Computed values

Co (Fm-3m) by r2SCAN -> electronic density of states near the Fermi level (within about 0.4 eV) 0.732 states/eV per atom, spin polarization P close to the Fermi level -63.18 %, largest local spin magnetic moment μ_spin 1.898 μB; vs experiment: Co (cubic close-packed (fcc), nanocrystalline, Fm-3m): ordered moment 1.8 μB (film, 21.6 nm, for Co, 300 K, SQUID magnetometry)
CoP (Pnma), (100) surface, 12.5 Å film by r2SCAN -> E_surf 2.12 J m-2
SrHfSbBi (R3m), (11-20) surface, 6.4 Å film by PBEsol -> electronic density of states near the Fermi level (within about 0.2 eV) 0.936 states/eV per atom
Mo3 Re1 S8 (Pmm2, no. 25), Cr substituting for Mo (site 3 of 3), 1 in every 6 substituted by LDA (remark: doubtful: it includes the strain energy of another functional's geometry) -> ΔE_sub 0.78 eV
ordered NiGe0.5Si0.5 (P21/m, no. 11) by PBE -> a 5.292 Å, b 3.406 Å, unit cell dimension c 5.769 Å, density ρ 6.966 g/cm³, ⟨dNN⟩ 2.317 Å, interaxial angle β in the conventional cell 90.03 deg
Ge2 S1 Se2 Sn2 Te1 (Pm, no. 6) by LDA -> conduction-band effective mass 0.29 m0
Pd2 Sb2 Y1 (P4/nmm, no. 129), (100) surface, 6.7 Å thick film by r2SCAN+rVV10 -> calculated band gap 0.00 eV
Ge2STe (Cm), (010) surface, 8.1 Å film by HSE03 -> calculated band gap 1.30 eV
rutile hafnium oxide (P42/mnm, no. 136), (001) surface, 8.0 Å thick film by PBEsol -> valence band maximum below the vacuum level 5.23 eV
gold, slab cut parallel to the (001) plane, ca. 10 Å thick, outermost gold exchanged for copper by PBE -> WF 4.21 eV
ordered Ga0.75Al0.25As (P3m1, no. 156), (11-20) surface, 6.0 Å thick film by PBEsol -> ⟨dNN⟩ 2.444 Å, vertical distance between the film's topmost and bottommost nuclei 4.465 Å, smallest interatomic separation 2.416 Å
NaLiTaNbO6 (C2), neutral O vacancy (site 2 of 3), 30-atom cell by PBEsol -> average outward movement of the atoms coordinating the defect site 0.043 Å, largest atomic shift in the host crystal 0.198 Å
CrO3 (Ama2), neutral O vacancy (site 1 of 3), 32-atom cell by rVV10 -> total magnetic moment per cell 2 μB, largest local spin magnetic moment μ_spin 0.686 μB
Zr2CN (P4/nmm), neutral C-on-N antisite, 32-atom cell by PBEsol -> average outward movement of the atoms coordinating the defect site -0.012 Å, largest atomic shift in the host crystal 0.024 Å
Hf1 Pt1 S4 (P2/m, no. 10), 2D sheet, N = 2 layers by PBE+D3(BJ) (remark: doubtful: the cells may differ in a second way, such as a distortion that only some of them made, so their differences needn't come from the stated change) -> valence band maximum below the vacuum level 6.11 eV
ordered InSe0.75S0.25 (Cm, no. 8), 2D sheet, number of layers: 1 by LDA -> directionally averaged hole effective mass (harmonic mean) 3.304 m0
Al1 C2 In1 Ti4 (P-6m2, no. 187), N substituting for C, 1 in every 8 substituted by PBEsol -> a 3.068 Å, unit cell dimension c 13.78 Å, average distance from the dopant site to its 6 nearest neighbors 2.080 Å, relative change in mean atomic volume -0.677 %
NbAsP (C2/m) by PET-OMAD-S (machine-learned potential) (remark: without LO-TO splitting) -> maximum zone-center phonon frequency (no LO-TO splitting) 382 1/cm
Co1 Cu1 (C2/m, no. 12), (100) surface, 12.1 Å thick film by PET-OMat-S (machine-learned potential) -> E_surf 1.76 J m-2
MgO (F-43m) by r2SCAN -> modulus of rigidity (Hill average) 50.78 GPa, polycrystalline Young's modulus (Hill) 134.3 GPa, C11 155.4 GPa, C12 110.8 GPa, C44 87.17 GPa; vs experiment: MgO (Fm-3m): Young's modulus 294.7 GPa (ceramic, 298 K, density 3.506 g/cm3); MgO (periclase, Fm-3m): shear modulus 131 GPa (298 K, VRH aggregate from single-crystal moduli)
silica (Imma, no. 74) by r2SCAN -> calculated largest eigenvalue gap in the neighborhood of the Fermi level 6.096 eV, calculated ε(lowest unoccupied) − ε(highest occupied) 6.096 eV; vs experiment: SiO2 (phase not stated): band gap 8.95 eV
Al1 As2 B1 (P-4m2, no. 115), neutral B vacancy, pure-element reservoirs, 32-atom supercell by rev-vdW-DF2 (remark: doubtful: it includes the strain energy of another functional's geometry) -> formation enthalpy 1.05 eV
wurtzite gallium phosphide, (11-20) surface, 11.6 Å thick film by HSE06@PBE -> valence band maximum below the vacuum level 5.82 eV; vs experiment: GaP (F-43m): ionisation energy 6 eV (approximate)
Al2 N1 P1 (P3m1, no. 156) by PBE -> a 3.487 Å, unit cell dimension c 5.794 Å